First-principles data

* cubic Cs2SiF6 (space group Fm-3m, no. 225): PBE+D3(BJ) volume 20 Å³ per atom [experiment: volume = 19.52 Å³/atom (diffraction)]
* CaCdIn10 (space group P6/mmm): r²SCAN density of states within about 0.4 eV of the Fermi level 0.453 states/eV per atom